First-principles data

* cobalt diarsenide in P2_1/c, #14: LDA volume per atom 14.7 Å^3/atom [measured: volume 15.42 Å³/atom (diffraction)]
* CrP4 in Immm: PBEsol magnetic moment per atom 0.32 μB/atom